DFT results

MgPt6Al in P4/mmm was studied in HSE06, where its energy of formation equals -0.76 eV/atom. Within HSE06, CdZnSnSe4 in I-4 is found to have an energy of formation of -0.63 eV/atom. Within MS1, RbLi2F3 in I4/mmm is found to have an energy of formation of -2.86 eV/atom. Ba2SnTe3 in P-3m1 was studied in LDA (remark: doubtful: it includes the strain energy of another functional's geometry), where its energy of formation equals -1.23 eV/atom. Pb2GeSiSe8 in C2/m was studied in optB86b-vdW (remark: doubtful: it includes the strain energy of another functional's geometry), where its energy of formation equals -0.15 eV/atom. Hg2Al in P21/m was studied in N12, where its energy of formation equals 0.12 eV/atom. Within GAM, ScMnFe4 in F-43m is found to have an energy of formation of 0.03 eV/atom. KRbNa2Cd2Te4 in C222 was studied in r²SCAN+D3(BJ), where its energy of formation equals -0.95 eV/atom. Within r2SCAN, ScAuZn2 in Fm-3m is found to have an energy of formation of -0.49 eV/atom. YCuSeTe in R-3m was studied in MACE-MPA-0 (machine-learned potential) (remark: doubtful: it relaxed to a cell whose proportions differ from the given one's by over 8%), where its energy of formation equals -1.10 eV/atom. Experimentally, Mn2B (I4/mcm) has a formation enthalpy of -91.6 kJ/mol (tetragonal, 298 K). Mn2B in I4/mcm was studied in AM05, where its energy of formation equals -0.52 eV/atom. Within SevenNet-l3i5 (machine-learned potential), K2RbBiF6 in R3 is found to have an energy of formation of -2.73 eV/atom. Ti4AlAsN2 in P-6m2 was studied in HSE06, where its energy of formation equals -1.31 eV/atom. Within WC, Mg4ZnCdSe6 in C2/m is found to have an energy of formation of -1.04 eV/atom. Within HSE06, Y3Sc2Al2N7 in I4/mmm is found to have an energy of formation of -1.51 eV/atom. BeZn2S3 in R3m was studied in PBEsol, where its energy of formation equals -0.87 eV/atom. Within r²SCAN+rVV10, TiPdSi in P-6m2 is found to have an energy of formation of -0.77 eV/atom. Si2CGe in P3m1 was studied in r2SCAN, where its energy of formation equals 0.33 eV/atom. BaIn2O4 in I41/amd was studied in r2SCAN, where its energy of formation equals -2.11 eV/atom. AgAlSiO4 in I-4 was studied in PBEsol, where its energy of formation equals -2.33 eV/atom. Pt2PdZn4 in I4/mmm was studied in LDA, where its energy of formation equals -0.44 eV/atom. Within r2SCAN, TiCu7 in Fm-3m is found to have an energy of formation of 0.09 eV/atom. Sn2SSeTe2 in P3m1 was studied in r²SCAN+rVV10, where its energy of formation equals -0.26 eV/atom. Within r²SCAN+D3(BJ), Ba5Ga in P4/mmm (remark: doubtful: it includes the strain energy of another functional's geometry) is found to have an energy of formation of -0.11 eV/atom. Within PET-MAD-S 1.6 (machine-learned potential), FrGaTe2 in P63/mmc is found to have an energy of formation of -0.54 eV/atom. Within PBEsol, Sc3CoNiPt in I4/mmm is found to have an energy of formation of -0.70 eV/atom. Within PBEsol, Pb6CdSe7 in I4/mmm is found to have an energy of formation of -0.52 eV/atom. In the lab, AuSn (P63/mmc) shows a formation enthalpy of -30.5 kJ/mol (at 273 K, by metal solution calorimetry). AuSn in Pm-3m was studied in HSE06 (remark: doubtful: it includes the strain energy of another functional's geometry), where its energy of formation equals 0.04 eV/atom. In2GaAl2N5 in R3m was studied in rVV10 (remark: doubtful: it includes the strain energy of another functional's geometry), where its energy of formation equals -0.58 eV/atom. Within HSE06, Pd2NiSn in P4/mmm (remark: doubtful: it includes the strain energy of another functional's geometry) is found to have an energy of formation of -0.47 eV/atom. Experimentally, AuCu (phase not stated) has a formation enthalpy of -4.46 kcal/mol (298.15 K). AuCu in I41/amd was studied in HSE06, where its energy of formation equals -0.07 eV/atom. Within SevenNet-0 (machine-learned potential), Rb2YScSeS3 in Pm is found to have an energy of formation of -1.76 eV/atom.